Formula	Space group	System	experiment	Theory	Volume [Å³ per atom]
magnesium tin arsenide (MgSn₂As₂)	R3̄m	-	-	vdW-DF-cx	23.8
NaMo3N4	R3m	-	-	GGA-PBEsol	10.3
CoBO₃	R3̄c	-	-	r2SCANh	7.7
Ca₂AgSc₂Ge₂O₈(AsO₄)	I4₁/acd	-	-	r²SCAN	12.4
Be2GeO4	I-42m	-	-	r²SCAN	9.1
ScIn(BO₃)₂	R3̄	-	-	r²SCAN	10.2
manganese indium aluminum sulfide (MnInAlS₄)	I4̄	-	-	r²SCAN	23.2
LaF2	P63/mmc	-	-	HSE06+D3	16.5
BiSbTe₃	P2/m	-	-	r2SCAN+rVV10	34.2
2H-indium(II) selenide	P6₃/mmc	-	-	HSE06+D3	28.3
lithium lead magnesium oxide (Li₂PbMg₃O₆)	C2/m	-	-	r²SCAN	9.9
barium cadmium zinc selenide (BaCd₂Zn₂Se₅)	P4̄m2	-	-	r2SCAN+rVV10	26.3
ScPt₆In intermetallic	Fm3̄m	-	-	r²SCAN	16.0
MgBi₂ intermetallic	R3̄m	spin polarisation off	-	r2SCAN+rVV10	31.8
PbV4O12	Pbcn	-	-	r²SCAN	15.9
ferrous oxide	C2/m	-	FeO (R-3m): volume 10.07 Å³/atom (8 K, diffraction)	r²SCAN	11.1
Li2MnF4	P4122	-	-	r2SCAN+U	10.9
In11S16	P-4m2	-	-	r²SCAN	24.0
bismuth indium sulfide (BiInS₂)	I4̄2d	-	-	r2SCAN+rVV10	30.3
GeSi₇O₁₆	P3₁21	-	-	r²SCAN	12.7
CdSb₂I₂	R3̄m	-	-	vdW-DF-cx	34.6
calcium monouranate	R3̄m	-	-	r2SCAN+U	12.7
LaBi2Te4I	R3m	-	-	optB86b-vdW	37.7
cobalt iron aluminum nitride (CoFe₃Al₈N₁₂)	P3m1	-	-	r²SCAN	10.5